Computed values

When YSbO4 (space group I41/amd) is calculated with DFT (r2SCAN) (remark: doubtful), the formation energy from the elements is -2.5 eV atom⁻¹.
When NiPdRh$_4$S$_8$ (space group F$\bar{4}$3m) is calculated with MACE-MPA-0 (machine-learned potential), the formation energy from the elements is -0.4 eV atom⁻¹.
When Co$_2$MoVSb$_4$ (space group P$\bar{6}$m2) is calculated with PET-OMat-S (machine-learned potential), the formation energy from the elements is 0.0 eV atom⁻¹.
We ran DFT (PBEsol) on AuPd (space group P6$_3$/mmc) and found that its formation energy from the elements is 0.4 eV atom⁻¹.
As measured, Fe3Si (Fm-3m) has a formation enthalpy of -103 kJ/mol (at 298 K, by metal solution calorimetry). When Fe3Si (space group Fm-3m) is calculated with DFT (PBE), the formation energy from the elements is -0.3 eV atom⁻¹.
When Zr$_3$W$_3$Al$_2$C$_4$ (space group P$\bar{3}$m1) is calculated with DFT (PBE), the formation energy from the elements is -0.4 eV atom⁻¹.
When Tl2SiBrI5 (space group I4mm) is calculated with MACE-MPA-0 (machine-learned potential), the formation energy from the elements is -0.6 eV atom⁻¹.
We ran DFT (r2SCAN) on HfTaNb$_2$C$_4$ (space group Cmmm) and found that its formation energy from the elements is -0.8 eV atom⁻¹.
When Hf$_2$TiSiO$_8$ (space group I$\bar{4}$m2) is calculated with DFT (r2SCAN), the formation energy from the elements is -3.5 eV atom⁻¹.
When YHfCoNi (space group Pmc2$_1$) is calculated with SevenNet-0 (machine-learned potential), the formation energy from the elements is -0.3 eV atom⁻¹.
We ran DFT (LDA) on MoPd$_2$NiGe$_2$ (space group P$\bar{4}$m2) (remark: doubtful: it includes the strain energy of another functional's geometry) and found that its formation energy from the elements is -0.2 eV atom⁻¹.
We ran vdW-DF-cx on HfWCN (space group R3m) (remark: doubtful: it includes the strain energy of another functional's geometry) and found that its formation energy from the elements is -0.9 eV atom⁻¹.